Simulation summary

- HfO2 (Pca21, No. 29), biaxially strained by +2% in the (001) plane: DFT-PBEsol theoretical minimum vertical band gap 4.549 eV [expt.: unstrained HfO2 (phase not stated): smallest direct gap = 5.9 eV]
- LaTaO4 (P-4m2, No. 115): HSEsol theoretical minimum vertical band gap 4.118 eV
- Y2Sc3Al2N7 (Imm2, No. 44): DFT-PBE theoretical minimum vertical band gap 0.742 eV
- K2NbBiO6 (Fm-3m): PW91 theoretical minimum vertical band gap 0.506 eV
- KCd4P3 (R-3m, No. 166): HSEsol theoretical minimum vertical band gap 0.535 eV
- LiNbO3 (P21/c, No. 14): r2SCANh theoretical minimum vertical band gap 4.719 eV [expt.: LiNbO3 (R3c): smallest direct gap = 4.0 eV (single crystal, 298 K, direct transition)]
- Mg2Cd3ZnTe6 (C222, No. 21): HSE06@PBE theoretical minimum vertical band gap 1.994 eV
- ScLu2AlO6 (R3, No. 146): BLYP theoretical minimum vertical band gap 4.755 eV
- t-ZrO2, +1% strain applied along the [001] axis: DFT-PBEsol theoretical minimum vertical band gap 4.144 eV [expt.: ZrO2 (tetragonal, P42/nmc): smallest direct gap = 5.87 eV (film, nanostructure, 5 nm layers in Al2O3 nanolaminate, Al2O3 absorption subtracted, optical transmission and reflection)]
- ScNbO4 (P-4m2): GW (G0W0 from PBE) theoretical minimum vertical band gap 3.255 eV [expt.: ScNbO4 (P2/c): optical gap = 4.8 eV (from a fit with excitons, not a Tauc plot, at room temperature, by diffuse reflectance, on a powder)]
- SnSSe (Cm), +2% uniaxial strain along [010], other dimensions held: PBE+D3(BJ) theoretical minimum vertical band gap 0.705 eV
- Zn3S2Te (P3m1, No. 156), +2% biaxial strain in (0001), no Poisson relaxation: HSEsol theoretical minimum vertical band gap 1.268 eV